TPSSh run on Pb4MnSe2Te3 (space group I4mm, #107), (001) in-plane biaxial strain of +2.4% (remark: not the ground state) finished: calculated band gap = 0.88 eV
r2SCAN+rVV10 run on Mn2Cl2BrI (space group R3m, #160), ε_[0001] = +1%, uniaxial finished: mean transverse strain = -0.113 %
PBEsol run on Pb3CdTe4 (space group R-3m) finished: bulk modulus = 48 GPa
r²SCAN run on SiN2 (space group Pa-3), +2.4% biaxial strain in the (001) plane, other dimensions held finished: energy relative to the unstrained cell = 21.39 meV/atom, mean in-plane stress, positive in tension = 19.00 GPa
EAM (force field) run on Ta5Fe (space group P4/mmm, #123) finished: volume = 16.6 Å³/atom
rev-vdW-DF2 run on NbPt4S6Se4 (space group P3m1, #156), ε_[11-20] = +0.8%, uniaxial finished: volume = 19.7 Å³/atom
r²SCAN run on OsAg2CuO4 (space group P2/m, #10) finished: volume = 12.7 Å³/atom
r²SCAN run on Ta3WTi2C6 (space group P-3m1, #164), ε_[11-20] = -1%, uniaxial finished: density of states within about 0.4 eV of the Fermi level = 0.314 states/eV per atom, energy relative to the unstrained cell = 1.683 meV/atom, uniaxial stress, positive in tension = -5.246 GPa
r2SCAN+rVV10 run on InSbSSe2 (space group P3m1, #156) finished: onset of strong absorption (10 per μm) = 1.753 eV, reflectance at 589 nm = 48.15 %, refractive index at 589 nm = 4.596, extinction coefficient at 589 nm = 2.035, refractive index at 193 nm = 1.086, extinction coefficient at 193 nm = 1.620
HSE06 run on Sc4Bi3S (space group Cmmm, #65) finished: volume = 24.5 Å³/atom
r²SCAN run on Cu6Ge (space group R-3m, #166) finished: lattice constant a = 4.079 Å, lattice constant c = 17.52 Å, density = 8.958 g/cm³, mean distance to the nearest neighbour = 2.470 Å, shortest distance from Ge to its first shell of neighbours = 2.501 Å, longest distance from Ge to its first shell of neighbours = 2.509 Å
AM05 run on MgGa2Te4 (space group Aem2, #39) finished: mean electron effective mass = 0.26 m_e
PBEsol run on AlAs (space group Cmcm, #63) finished: density of states within about 0.2 eV of the Fermi level = 0.409 states/eV per atom
HSE06 run on Cd3ZnTe4 (space group R3m, #160) finished: formation energy = -0.58 eV/atom
r²SCAN run on Ag7In (space group Fmmm, #69) finished: volume = 17.8 Å³/atom
PBEsol run on PuNi5 (space group P6/mmm, #191), (0001) in-plane biaxial strain of +1% finished: volume = 13.2 Å³/atom; vs experiment: unstrained PuNi5 (P6/mmm): volume = 13.62 Å³/atom (diffraction)
PBEsol run on HfSiC2 (space group R3m, #160) finished: median energy of the optical transitions = 4.030 eV
PBEsol run on Li2CaGeSe4 (space group I-42m, #121), in the Li2PbGeSe4 lattice finished: mean distance to the nearest neighbour = 2.521 Å, mean distance from the Ca site to its 8 nearest neighbours = 3.222 Å
GLLB-SC run on CsCu2P (space group I41/amd, #141), under 0.5 GPa (remark: doubtful) finished: hole mass (harmonic mean over directions) = 0.909 m_e
PBEsol run on Ca2Cu2Cr2TeS5 (space group Pm, #6) (remark: without LO-TO splitting) finished: highest zone-center phonon frequency = 322 cm-1
HSEsol run on C3H6N8 (space group P-1, #2), under 0.5 GPa finished: calculated smallest direct gap = 5.218 eV
HSE06 run on Cd2HgSe2Te (space group P3m1, #156) finished: mean electron effective mass = 0.06 m_e
GAM run on YCu4Al2 (space group I4/mmm), -1.2% biaxial strain in the (001) plane finished: density of states within about 0.2 eV of the Fermi level = 0.370 states/eV per atom, energy relative to the unstrained cell = 4.104 meV/atom, mean in-plane stress, positive in tension = -3.348 GPa
HSE06 run on Sr2MgH6 (space group P-3m1, #164), ε_[11-20] = -1%, uniaxial finished: mean transverse strain = 0.184 %